Q: What does r²SCAN give for orthorhombic Fe7C3 (space group Pnma, orthorhombic)?
A: The bulk elastic modulus is 246 GPa.
When Fe7C3 (hexagonal, ferromagnetic, P63mc) is measured, the bulk modulus is 201 GPa (300 K, powder XRD in diamond-anvil cell and multi-anvil press).

Task: estimate the r²SCAN result for La7Ru3 (space group Pnma).
Answer: average Bader volume per La atom 28.7 Å³ and average Bader volume per Ru atom 32.5 Å³

Task: estimate the r²SCAN result for Ac2PbSrO6 (space group R3, rhombohedral).
Answer: electron occupation of the 6s subshell per lead atom 0.9, VBM-referenced center of mass of the occupied Pb 6s partial DOS -6.32 eV, electron occupation of the 6p subshell per lead atom 0.9, VBM-referenced center of mass of the occupied Pb 6p partial DOS -2.78 eV, electron occupation of the 6d subshell per actinium atom 1.1 and VBM-referenced center of mass of the occupied Ac 6d partial DOS -1.76 eV

Task: estimate the r²SCAN result for Au2Pd3Fe (space group Cmmm, orthorhombic).
Answer: density of states at the Fermi energy including spin-orbit interaction 0.43 per eV per atom